Q: What does r2SCAN+U give for Cr4Cu8Ge7O24 in P2/m?
A: The modulus of rigidity (G) is 64 GPa and the elastic modulus (E) is 172 GPa.

Q: What does r2SCAN+rVV10 give for the (111) surface of PBr5 in P4/nmm?
A: The γ_surf is 0.1 J m-2.

Task: estimate the r²SCAN result for Hf2PdO5 in P1.
Answer: net magnetization 0.0 μB per atom

Experiment gives CoSe2 (Pa-3) a volume of 16.76 Å³/atom (diffraction).
Q: What does vdW-DF-cx give for cubic CoSe2 in Pa-3?
A: The atomic volume is 16 Å³/atom.

Task: estimate the r2SCAN+rVV10 result for InZr3F13 in R-3m.
Answer: atomic volume 16 Å³/atom

Task: estimate the r2SCAN+rVV10 result for ZnBiLaO4 in Pca2_1.
Answer: atomic volume 15 Å³/atom

Q: What does r2SCAN+U give for infinite-layer SrCuO2 in P4/mmm?
A: The stabilization energy of the most stable spin configuration found, collinear or not, relative to the trial's own configuration is 0.0 meV per magnetic atom, the stabilisation energy of non-collinear magnetic order at fixed crystal structure is 0.0 meV per magnetic atom, the energy gain of noncollinear order over the lowest collinear state is 0.0 meV per magnetic atom, the energy gain of noncoplanar order over the lowest coplanar or collinear state is 0.0 meV per magnetic atom, the ΔE = E(FM) − E(lowest order, noncollinear included) is 129 meV per magnetic atom and the magnetization allowing for noncollinear spins is 0.00 T.

Q: What does r²SCAN give for Ir2Co3Fe3 in Amm2?
A: The compression modulus is 215 GPa.

Task: estimate the r²SCAN result for ZrLuO3F in R-3m.
Answer: modulus of rigidity (G) 88 GPa

Q: What does r2SCAN+U+rVV10 give for Cr2Cu3F17 in P2/c?
A: The formation energy is -2.1 eV per atom.

Q: What does r²SCAN give for Sn3Ru2Co4Hf3 in I4/mmm?
A: The net magnetization is 0.3 μB per atom.

Task: estimate the r²SCAN result for Be2IrTi in Fm-3m.
Answer: atomic volume 11 Å³/atom

Task: estimate the r2SCAN+rVV10 result for ZnMnCrTe3 in P3m1 (remark: the magnetic order is undecided).
Answer: net magnetization 0.6 μB per atom

Q: What does r2SCAN+rVV10 give for InAu2YSe5 in P2_1/m?
A: The formation energy is -0.8 eV per atom.

Q: What does r²SCAN give for In3O4 in P-3?
A: The atomic volume is 13 Å³/atom.

Task: estimate the r2SCAN+DMFT at 600 K with a fixed double counting, paramagnetic result for Zn5PdCo4 in P2_1 (double counting: fixed, bands: r2scan, kelvin: 600).
Answer: Eg (DMFT, paramagnetic) 0.0 eV, largest long-lived local moment along one axis in paramagnetic DMFT 0.51 μ_B and highest DMFT-calculated instantaneous local moment along the quantization axis 1.42 μ_B

Q: What does r²SCAN give for LiCsF2 in I4/mcm?
A: The modulus of rigidity (G) is 10 GPa and the elastic modulus (E) is 26 GPa.

Q: What does r2SCAN+rVV10 give for Rh2OS2 in P3_221?
A: The net magnetization is 0.0 μB per atom.

Task: estimate the r²SCAN result for the GaSc2Ba3LiAs2O5(100) surface in I-4m2.
Answer: γ_surf 1.0 J m-2

Q: What does PBEsol+DMFT at 600 K with a fixed double counting give for Cu4Ni6LaCa in P6/mmm (double counting: fixed, kelvin: 600)?
A: The minimum of the magnetic-ion character at the VBM and at the CBM (DMFT, 0 if gapless or if the gap is set by a wide band) is 0.00 %.

Q: What does r²SCAN give for the (102) surface of NaMn2NS in P4mm (remark: may be polar)?
A: The γ_surf is 0.7 J m-2.

Task: estimate the r²SCAN result for Ag5K3F16 in P422.
Answer: density ρ 4.25 g cm⁻³, decomposition energy (negative if stable) 10 meV per atom and atomisation energy per atom 3.04 eV per atom

Q: What does r2SCAN+rVV10 give for Ti2SiO6 in Pnma?
A: The formation energy is -3.2 eV per atom.

Task: estimate the r²SCAN result for Ga2PtPd3Sc2 in Pmc2_1.
Answer: compression modulus 141 GPa